DFT results

When CdZnS2 (P-4m2) (in the unit cell of CdZnSe2) is calculated with DFT-PBEsol, the VRH shear modulus G is 24.60 GPa, the modulus of elasticity (Hill average) is 59.72 GPa, the c11 is 71.16 GPa, the c12 is 8.35 GPa and the c13 is 23.76 GPa.
When Ga8Te3Se3S2 (Cm) (+1.5% uniaxial strain along [010]) is calculated with SevenNet-0+D3(BJ) (machine-learned potential), the volume is 26 Å³ per atom.
When InB3P4 (P-43m) is calculated with GFN1-xTB (tight binding), the lowest Γ-point phonon frequency excluding acoustic modes (imaginary reported as negative) is -31.66 cm^-1.
When BaZr0.5Sn0.5O3 (alloy, Pm-3m) is measured, the band gap is 4.2 eV (UV-vis diffuse reflectance at room temperature). When Ba2ZrSnO6 (P4/mmm) is calculated with HSE06@PBE, the theoretical bandgap is 4.1 eV.